DFT results

Crystal; Space group; Case; Method; Remark; Result
PtIrSe2IF; P-1; -; rev-vdW-DF2; -; "mass density 7.79 g/cm³; Fermi-level density of states 0.199 per eV per atom"
TbMo2SbO9; C2/c; -; DFT (r2SCAN); 4f moments left out; magnetization M 0.00 μB per atom
Zr2NiCuInSn; R3m; -; DFT (LDA); -; magnetization M 0.00 μB per atom
V-Ru-Ir compound VRu5Ir2; Amm2; -; DFT (r2SCAN); -; bulk modulus 336 GPa
thorium titanium nitride ThTiN2; Pnma; (1 1 1) face; DFT (r2SCAN); -; electron work function 2.54 eV
Cs2Ta(O2)ClF4; Cmc2_1; -; r2SCAN+rVV10; -; magnetization M 0.00 μB per atom
AlZr2SiSe2(0 0 1); P-4m2; -; DFT (r2SCAN); on (001), nearest to Se and Zr; "r2SCAN E_act for surface dissociation of H2 (gas-phase initial state) 1.94 eV; ETS for H2 dissociation in r2SCAN 1.94 eV; dissociative chemisorption energy of H2 with fragments on neighbouring sites at the r²SCAN level 1.67 eV"
Mn4CoSb4; C2/m; -; DFT (r2SCAN); -; magnetization M 1.76 μB per atom
Ta2CSe2; P-3m1; -; DFT (r2SCAN); -; "mass density 9.86 g/cm³; energy relative to competing phases -65 meV/atom; crystal binding energy relative to isolated atoms 6.62 eV/atom; Fermi-level density of states 0.17 per eV per atom"
β-SiB3; -; -; SCAN; -; volume 10.1 Å3/atom
rubidium scandium zirconium nitride RbSc4Zr3N8; P2/m; -; DFT (r2SCAN); -; "degree of elongation of the equilibrium particle shape 1.13; Wulff shape flatness 5.17; percentage of total facet area from the dominant form in the equilibrium morphology 72 %; average surface energy of the equilibrium crystal shape 0.58 J/m^2; formation energy of a 5 nm nanoparticle -1.807 eV/atom; sphericity Ψ of the equilibrium particle shape 0.56"
Hf-Pd compound HfPd; Pnma; -; DFT (r2SCAN); -; "mass density 12.79 g/cm³; energy relative to competing phases 18 meV/atom; crystal binding energy relative to isolated atoms 5.90 eV/atom; Fermi-level density of states 0.68 per eV per atom"
yttrium nickel aluminum oxide YNi3Al4O12; Im-3; -; hybrid DFT (HSE06); -; calculated VBM–CBM gap 3.22 eV
Ru-Nb-Sn compound Ru2NbSn; I4/mmm; (1 1 2) face, slab: large; RPBE; -; "E_ads(C) from RPBE 2.14 eV; E_ads(O) from RPBE -0.63 eV; RPBE adsorption energy of C relative to that of O 2.77 eV"
In2GaN3; Pna21; -; DFT (r2SCAN); -; bulk modulus 156 GPa
calcium magnesium hafnium oxide Ca5MgHfO8; Immm; -; hybrid DFT (HSE06); -; volume 13.8 Å3/atom
Cu4In4PTe7; F-43m; -; DFT (r2SCAN); -; magnetization M 0.00 μB per atom
Y-Ni-Zn compound YNi4Zn; P-6m2; -; DFT (r2SCAN); -; volume 13.7 Å3/atom
Ba24Zr3RuO31S; Cm; -; DFT (r2SCAN); -; volume 21.2 Å3/atom
CaPbZnGa2GeO8; Pc; -; a hybrid's calculation of manganese's light (HSE06 ΔSCF on r2SCAN+U's structure, scaled to measurement); -; Mn²⁺ emission energy 2.16 eV
hafnium nitride Hf8N5; P-4m2; -; DFT (r2SCAN); -; "mass density 13.42 g/cm³; energy relative to competing phases 76 meV/atom; crystal binding energy relative to isolated atoms 7.23 eV/atom; Fermi-level density of states 0.43 per eV per atom"
hafnium copper oxide Hf3CuO; Cmcm; -; DFT (r2SCAN); -; enthalpy of formation -1.21 eV/atom
calcium magnesium arsenide Ca3Mg2As3; P6_3/mcm; (11-20) face; r2SCAN+rVV10; -; electron work function 3.14 eV
LiCa2Si3; P6/mmm; (10-11) surface; DFT (r2SCAN); on (10−11), N next to Ca, H to Ca and Si; dissociative chemisorption energy of NH3 with fragments on neighbouring sites at the r²SCAN level -1.90 eV
rhodium silicide RhSi; Pnma; (0 1 0) face; DFT (r2SCAN); -; γ_surf 1.88 J/m^2
Be2GeSiP4; I-4; -; hybrid DFT (HSE06); -; calculated VBM–CBM gap 1.56 eV
Mg3Sb2O8; I-42d; -; DFT (r2SCAN); -; magnetization M 0.00 μB per atom
rubidium mercury fluoride RbHgF3; Pnma; -; r2SCAN+rVV10; -; "G-modulus 11 GPa; Young modulus 30 GPa"
Li11Nb3WO15(O2); Cm; -; hybrid DFT (HSE06); -; enthalpy of formation -2.32 eV/atom
Sm4(HO2)(SeO4)4(OH)3·4H2O(0 0 1); P1; -; r2SCAN+rVV10; -; γ_surf 0.28 J/m^2
InZrF7; P21/c; -; hybrid DFT (HSE06); -; calculated VBM–CBM gap 8.17 eV
GeSiS3; P2_1/c; -; DFT (r2SCAN); -; "mass density 2.56 g/cm³; energy relative to competing phases 53 meV/atom; crystal binding energy relative to isolated atoms 4.01 eV/atom"